Computed values

Zr3C (R-3m) was studied in GGA-PBEsol, where its formation energy from the elements equals -0.45 eV per atom.

Within r2SCAN+DMFT at 600 K with a fixed double counting, Zr5Co4Ni (P4/mmm) (double counting: fixed, kelvin: 600) is found to have a magnetic-ion contribution to the states at the poorer edge of the DMFT gap (0 if there is no gap or a wide band sets it) of 0.00 %.

InBi (P4/nmm) (scheme: MBD-FI, parts: layers) was studied in HSE06 without dispersion (on r2SCAN+rVV10's structures), where its HSE06 exfoliation energy without dispersion correction equals 19.3 meV/Å^2.

Within r²SCAN, Na3Ga3Te2O12 (Ia-3d) is found to have a net magnetic moment μ of 0.00 μB/atom.

Lu2CoAl3 (P63/mmc) was studied in r²SCAN, where its mean atomic volume equals 17.7 Å³/atom.

Within GGA-PBEsol, LiPdAl2 (Fm-3m) is found to have a B_0 of 114 GPa.

Within r²SCAN, the (110) facet of UNi (I213) is found to have a hydrogen adsorption energy calculated with the r²SCAN functional of -0.79 eV, a sulfur adsorption energy calculated with the r²SCAN functional of -3.033 eV and an E_ads(H) − E_ads(S) (r2SCAN) of 2.24 eV.

Within r2SCAN, against HSE06's band edges, a phosphorus-on-nitrogen antisite defect in Zn2GaPN4 (I-4) is found to have a defect donor level below the conduction band edge of 3.03 eV, a distance of the deepest charge transition level from the closer band edge of 0.85 eV, a defect PL peak position of 2.65 eV and a classical carrier capture barrier ΔE_b of 4.57 eV.

Pb in dilute solid solution in Hf2Zr2N3 (C2/m) was studied in r²SCAN, where its ΔH_sol(Pb) equals 4.63 eV, its solution enthalpy ΔH_sol of Pb at the solid solubility limit equals 5.35 eV and its change in supercell volume due to one Pb atom equals 8.3 Å³.

Within r²SCAN, MgHf4N5 (I4/m) is found to have a mean atomic volume of 11.3 Å³/atom.

Ba2GeSe4 (Pnma) was studied in HSE06, where its theoretical direct band gap equals 2.23 eV.

Within HSE06, La8Ga2Ti2O19 (Pm) is found to have a theoretical direct band gap of 4.20 eV.

Rb2Cd2O3 (P21/c) was studied in r²SCAN, where its crystal density equals 5.42 g/cm3, its decomposition energy ΔE_d (compound minus competing phases) equals -7 meV per atom and its cohesive energy equals 2.99 eV per atom.

Within r2SCAN+D4, AgScP2Se6 (P-31c) is found to have a mean atomic volume of 24.5 Å³/atom.

Within r²SCAN, PmTiSbO6 (P312) is found to have a hydrogenic donor binding energy of 70.1 meV, an effective Bohr radius of a hydrogenic donor of 5.07 Å and an ε_static (point-charge screening) of 20.6.

Within HSE06, SrNb2O6 (C2/c) is found to have a theoretical bandgap energy of 4.67 eV. Experiment gives SrNb2O6 (P21/c) a band gap of 4.18 eV (powder, UV-vis diffuse reflectance absorption edge).